{"compound": "Ag5Pd5Sn2", "space_group": "Pmmm", "method": "r2SCAN", "enthalpy of formation [eV per atom]": -0.2}
{"compound": "AlAs3BIn", "space_group": "P3m1, No. 156", "system": "P3m1 order with 50% unlike pairs", "method": "r2SCAN", "D_calc [g/cm3]": 4.878, "average distance from each atom to its closest neighbor [Å]": 2.264, "a-axis lattice constant [Å]": 7.827, "c-axis lattice parameter [Å]": 9.685}
{"compound": "RhNiZnGa", "space_group": "F-43m", "method": "HSE06", "volume [Å³ per atom]": 13}
{"compound": "Al5Ni3", "space_group": "Cmmm, No. 65", "method": "BEEF-vdW", "D(E) averaged from about 0.4 eV below to about 0.4 eV above E_F [states/eV per atom]": 0.307}
{"compound": "MnFeCo4Ga2", "space_group": "R3m", "system": "+3.6% biaxial strain in the (11-20) plane", "method": "r2SCAN", "D(E) averaged from about 0.4 eV below to about 0.4 eV above E_F [states/eV per atom]": 0.697, "spin polarization ratio near the Fermi energy [%]": -30.94, "largest on-site spin moment [Bohr magnetons]": 3.320, "ΔE vs. the undeformed cell [meV/atom]": 32.14, "mean biaxial stress (tension positive) [GPa]": 11.26}
{"compound": "HfMg2N4Ti", "space_group": "P-1, No. 2", "system": "P-1 order", "method": "HSE06", "remark": "doubtful: the cells may differ in a second way, such as a distortion that only some of them made, so their differences needn't come from the stated change", "average distance from each atom to its closest neighbor [Å]": 2.128}
{"compound": "ZnSiO3 (zinc metasilicate)", "space_group": "Amm2, No. 38", "method": "SevenNet-0 (machine-learned potential)", "Hill shear modulus [GPa]": 42.96, "Young's modulus (Voigt–Reuss–Hill average) [GPa]": 112.5, "Poisson's ratio (Voigt–Reuss–Hill average)": 0.309, "longitudinal acoustic velocity (polycrystalline average) [km/s]": 6.653, "polycrystalline shear wave velocity [km/s]": 3.497, "Θ_D (elastic) [K]": 490.5}
{"compound": "C8H10N2O6", "space_group": "P1, No. 1", "system": "at 3 GPa", "method": "HSE06+D3", "calculated bandgap energy [eV]": 3.6}
{"compound": "quaternary Heusler CoCrFeGe", "method": "PBEsol", "calculated bandgap energy [eV]": 0.0}
{"compound": "Ta2RhPt", "space_group": "Cmmm", "method": "HSE06", "remark": "doubtful: it includes the strain energy of another functional's geometry", "enthalpy of formation [eV per atom]": -0.7}
{"compound": "Li2O3Ta", "space_group": "C2/m, No. 12", "system": "Immm order", "method": "r2SCAN", "a-axis lattice constant [Å]": 4.920, "unit cell dimension b [Å]": 9.549, "c-axis lattice parameter [Å]": 4.919, "D_calc [g/cm3]": 7.375, "average distance from each atom to its closest neighbor [Å]": 2.011}
{"compound": "Heusler AlCo2Ta", "method": "vdW-DF-cx", "D(E) averaged from about 0.2 eV below to about 0.2 eV above E_F [states/eV per atom]": 0.658, "mean magnitude of the group velocity on the Fermi surface [10⁵ m/s]": 2.465, "spin polarization ratio near the Fermi energy [%]": -0.61, "largest on-site spin moment [Bohr magnetons]": 0.823, "experiment": "ordered moment = 0.75 μB (for Co)"}
{"compound": "AgSbSn", "space_group": "P3m1, No. 156", "method": "PET-OMAD-S (machine-learned potential)", "C11 [GPa]": 83.25, "C12 [GPa]": 48.09, "C13 [GPa]": 61.84, "C33 [GPa]": 64.97, "C44 [GPa]": 33.29}
{"compound": "CuNiPdSn", "space_group": "Pmmm, No. 47", "method": "N12", "volume [Å³ per atom]": 14}
{"compound": "Fe2N3NaSr2", "space_group": "C2/c, No. 15", "system": "-4.5% uniaxial strain along [100]", "method": "PBEsol", "remark": "doubtful: the gap is so narrow that the bands may be inverted", "m_h* (harmonic average over directions) [mₑ]": 0.888}
{"compound": "CaCu2SiSe3Te", "space_group": "Cm", "system": "Cm order with 44% unlike pairs", "method": "r2SCAN", "remark": "doubtful: it includes the strain energy of another functional's geometry", "ΔE relative to the Cm ordered structure (54% unlike pairs) [meV/atom]": 8.674}
{"compound": "CaLu3Se4", "space_group": "Cmmm, No. 65", "method": "HSE06", "volume [Å³ per atom]": 23}
{"compound": "AgIr2Zn5", "space_group": "I4/mmm, No. 139", "method": "LDA", "D(E) averaged from about 0.2 eV below to about 0.2 eV above E_F [states/eV per atom]": 0.391}
{"compound": "Mo2V2FeCoGa2", "space_group": "P-4m2", "method": "BEEF-vdW", "remark": "doubtful: it includes the strain energy of another functional's geometry", "enthalpy of formation [eV per atom]": 0.0}
{"compound": "Al2CuHf2Ni3", "space_group": "P3m1, No. 156", "method": "PBEsol", "calculated bandgap energy [eV]": 0.0}
{"compound": "monoclinic yttrium orthoniobate", "method": "HSE06", "volume [Å³ per atom]": 12, "experiment": "volume = 12.36 Å³/atom (diffraction)"}
{"compound": "CuGaPtZn", "space_group": "F-43m, No. 216", "system": "on the lattice of PtCuGaAl", "method": "vdW-DF2", "D(E) averaged from about 0.2 eV below to about 0.2 eV above E_F [states/eV per atom]": 0.282, "mean magnitude of the group velocity on the Fermi surface [10⁵ m/s]": 11.26}
{"compound": "AgCdLiS4Si", "space_group": "I-4, No. 82", "method": "GAM", "volume [Å³ per atom]": 23}
{"compound": "Co2Ni3Ru2", "space_group": "Cmmm, No. 65", "method": "r2SCAN", "enthalpy of formation [eV per atom]": 0.2}